DFT results

According to PET-OMat-S (machine-learned potential), L10 NiPd has an elastic constant C44 of 102.8 GPa, a Poisson's ratio (Hill average) of 0.333, a longitudinal speed of sound in a polycrystal of 5.025 km/s, a transverse speed of sound in a polycrystal of 2.513 km/s and an elastic Debye temperature of 355.4 K.

According to PBEsol, CoNiSi₄ [P4/mmm] (remark: doubtful) has a density of states within about 0.4 eV of the Fermi level of 0.225 states/eV per atom.

At the r²SCAN level, a freestanding sheet of orthorhombic germanium(II) selenide (1 monolayer) shows an electron affinity of 3.32 eV. Experimentally, GeSe (Pnma) has an electron affinity of 4.27 eV (ionisation energy less the band gap).

According to PBE, ordered GeTe₀.₂₅Se₀.₇₅ [R3m] has a lattice constant a of 8.094 Å, a lattice constant c of 10.62 Å, a density of 5.417 g/cm³, a mean distance to the nearest neighbour of 2.685 Å and a mean distance from Ge to its 3 nearest neighbours of 2.713 Å.

According to PBE, MnFeTe₂(11-20) [P-3m1] (4.1 Å slab) has a work function of 4.92 eV.

At the r²SCAN level, the (11-20) surface of In2CS [R3m] (7.7 Å film) shows a surface energy of 0.88 J/m2.

According to PBE, HfSSe [C2/m] (remark: doubtful: it includes the strain energy of another functional's geometry) has a formation energy of -1.51 eV/atom.

According to PBEsol, hafnium(IV) silicate [P2] has a volume of 16.5 Å³/atom. Experiment gives HfSiO4 (I41/amd) a volume of 10.73 Å³/atom (diffraction).

According to PBE, Sc₅AlN₆(100) [C2/m] (20.1 Å slab) has a surface energy of 1.06 J/m2.

According to MACE-MPA-0 (machine-learned potential), the point defect Sb_Sn in ordered Si₀.₅Ge₀.₂₅Sn₀.₂₅ [P-4m2] ((001)-oriented, in-plane biaxial strain of +0.75%, 1 of 8 sites doped) has a substitution energy of 0.19 eV.

According to r²SCAN, Pt2Mo-type VNi₂(010) [Immm] (8.8 Å slab) has a work function of 4.53 eV.

According to PBE+D3(BJ), a neutral H interstitial in HfZrSe2Te2 [P3m1] (24-atom cell) has a density of states within about 0.4 eV of the Fermi level of 0.270 states/eV per atom.

At the r²SCAN level, the point defect V_Ti⁰ in ordered Zr₀.₅Ti₀.₅N [R-3m] (supercell size: 32 atoms, reference: pure elements) shows a formation energy of 3.53 eV.

At the vdW-DF-C09 level, the point defect Nᵢ⁰ in NiCuAl [P3m1] (supercell size: 27 atoms, reference: pure elements) (remark: doubtful: it includes the strain energy of another functional's geometry) shows a formation energy of 0.08 eV.

At the WC level, Li4HfZrO6 [C2] (remark: doubtful: it includes the strain energy of another functional's geometry) shows an energy of mixing from Li2ZrO3 and Li2HfO3 in the C2/c structure of 0.014 meV/atom.

At the r²SCAN level, the point defect V_C⁰ in Zr₂CN [R-3m] (simulation box of 28 atoms) shows a density of states within about 0.4 eV of the Fermi level of 0.258 states/eV per atom.

According to r²SCAN, TiCoNiSi₆ [P3m1] has a density of states within about 0.4 eV of the Fermi level of 0.240 states/eV per atom.

According to WC, GaB₃Sb₂P₂ [Cmm2] (remark: doubtful: the k-mesh, or the interpolation on it, may be too coarse) has a shear modulus (Hill average) of 71.85 GPa, a Young's modulus (Hill average) of 175.9 GPa, a Poisson's ratio (Hill average) of 0.224, a Vickers hardness (empirical estimate) of 10.85 GPa, a longitudinal speed of sound in a polycrystal of 6.309 km/s and a transverse speed of sound in a polycrystal of 3.762 km/s.

According to r²SCAN+D4, antimony arsenide(11-20) [R3m] (18.3 Å slab) has a density of states within about 0.2 eV of the Fermi level of 0.170 states/eV per atom.

At the PBE level, Na₈HfO₆ [R-3] shows a volume of 13.3 Å³/atom.

According to PBEsol, the point defect In_As⁰ (site 2 of 2) in In₅NP₂As₂ [Cm] (simulation box of 30 atoms) (remark: doubtful) has a net spin moment of the cell of 0.444 μB and a largest spin moment on one atom of 0.041 μB.

According to HSE06, AlScInN₃ [P3m1] has a calculated widest gap near the Fermi level of 2.865 eV and a calculated gap between filled and empty levels of 2.865 eV.

According to PBEsol, Sc₄PdPtCd₂Zn₄ [Cm] has a density of 7.726 g/cm³, a mean distance to the nearest neighbour of 2.692 Å, a lattice constant a of 8.964 Å, a lattice constant b of 5.346 Å, a lattice constant c of 8.680 Å and a β of the conventional cell of 90.12 °.

According to LDA, ordered AlP₀.₅As₀.₅(11-20) [R3m] (5.9 Å slab) (remark: doubtful: it includes the strain energy of another functional's geometry) has a surface energy of 1.03 J/m2.